Simulation summary

compound; space group; system; functional; mean atomic volume [A^3/atom]; expt.
delafossite CuAlO2; R-3m; +0.5% biaxial strain in the (10-10) plane; DFT (PBEsol); 10; unstrained CuAlO2 (R-3m): volume = 10.04 Å³/atom (diffraction)
YSbO3; R3m; under 1.5 GPa; DFT-LDA; 16; -
YRhCuSi2; I-4m2; -; hybrid DFT (HSE06); 16; -
InGa5AlSb7; R3m; -; DFT (r2SCAN); 30; -
HgGaAlTeS2Se; P1; -; SevenNet-l3i5+D3(BJ) (machine-learned potential); 26; -
ZnHfS2O; Cc; -; DFT (PBEsol); 17; -
Sc2Ni2Ga; Immm; -; vdW-DF2; 17; -
La2SeF2Cl2; R-3m; ε_[1-100] = -2.4%, uniaxial; DFT-LDA; 21; -